First-principles data

With PET-OMAD-S (machine-learned potential), we obtain for ordered Sn0.5Ge0.5 in Pmma, orthorhombic (uniaxial strain ε = +0.8% along [100]) an average volume per atom of 28.7 Å³/atom.
With PET-OMat-S (machine-learned potential), we obtain for PtNi3Si4 in Pm, monoclinic an average volume per atom of 13.0 Å³/atom.
With revPBE, we obtain for MgSnS2 in P4/mmm, tetragonal an average volume per atom of 22.2 Å³/atom.
With PBEsol, we obtain for KCdSb in P63mc, hexagonal an average volume per atom of 38.4 Å³/atom.
Calculations on Hf3GeO8 in Cmmm with MACE-MPA-0 (machine-learned potential) yield an average volume per atom of 10.5 Å³/atom.
With PET-OMat-S (machine-learned potential), we obtain for ordered PtGe0.25Si0.75 in Pm, monoclinic (uniaxial strain ε = +2.4% along [100]) an average volume per atom of 15.8 Å³/atom.
With MACE-MPA-0 (machine-learned potential), we obtain for ordered SrHf0.5Zr0.5O3 in Pmm2, orthorhombic an average volume per atom of 14.6 Å³/atom.
With PBEsol, we obtain for TiHfCN in P4/mmm, tetragonal an average volume per atom of 10.9 Å³/atom.
With optB88-vdW, we obtain for MoSTe in R3m, rhombohedral an average volume per atom of 21.9 Å³/atom.
With PET-OMat-S (machine-learned potential), we obtain for PbSi2C3 in P63mc, hexagonal an average volume per atom of 13.0 Å³/atom.
Calculations on CoAg2Cu in P2/m, monoclinic (+1.6% (010) biaxial strain) with MACE-MPA-0 (machine-learned potential) yield an average volume per atom of 15.3 Å³/atom.
With PBEsol, we obtain for Mn5Si3 in P63/mcm (+1.5% biaxial strain in the (0001) plane) an average volume per atom of 11.1 Å³/atom. When unstrained Mn5Si3 (P63/mcm) is measured, the volume is 12.44 Å³/atom (diffraction).
With PBE, we obtain for NiAl2 in P-3m1 an average volume per atom of 13.8 Å³/atom.
Calculations on Cd4HgZnS6 in Cm, monoclinic (at 2 GPa) with SevenNet-0 (machine-learned potential) yield an average volume per atom of 24.5 Å³/atom.
Calculations on TiTaW2Mo4 in R-3m (-1% biaxial strain in the (0001) plane) with SevenNet-0 (machine-learned potential) yield an average volume per atom of 16.1 Å³/atom.
With PBEsol, we obtain for ScAuSi in P-6m2 (-1.5% biaxial strain in the (0001) plane) an average volume per atom of 17.0 Å³/atom. Experiment gives unstrained ScAuSi (P-6m2) a volume of 17.42 Å³/atom (diffraction).
Calculations on ScZnInO4 in R3m, rhombohedral with SevenNet-l3i5+D3(BJ) (machine-learned potential) yield an average volume per atom of 12.8 Å³/atom.
Calculations on Co3Ni4Sn4 in P3m1 with SevenNet-0 (machine-learned potential) yield an average volume per atom of 14.7 Å³/atom.
With PET-OMat-S (machine-learned potential), we obtain for Ag2NiGeO4 in Pmm2, orthorhombic (-1% (001) biaxial strain) (remark: doubtful: it relaxed to a cell whose proportions differ from the given one's by over 8%) an average volume per atom of 11.9 Å³/atom.
With PBE, we obtain for RuNiGeSi in P21/m, monoclinic (+1.5% (010) biaxial strain) an average volume per atom of 14.0 Å³/atom.
With PBEsol, we obtain for ordered Ta0.5Nb0.5C in P-6, hexagonal an average volume per atom of 11.9 Å³/atom.
Calculations on AuCu5I6 in P3m1 (-1% biaxial strain in the (11-20) plane) with GFN1-xTB (tight binding) yield an average volume per atom of 30.4 Å³/atom.
Calculations on ordered Hf0.75Zr0.25O2 in Amm2, orthorhombic with PBE yield an average volume per atom of 11.4 Å³/atom.
With PBE, we obtain for CsLiZnF4 in P4/mmm, tetragonal (at 8 GPa) an average volume per atom of 14.5 Å³/atom.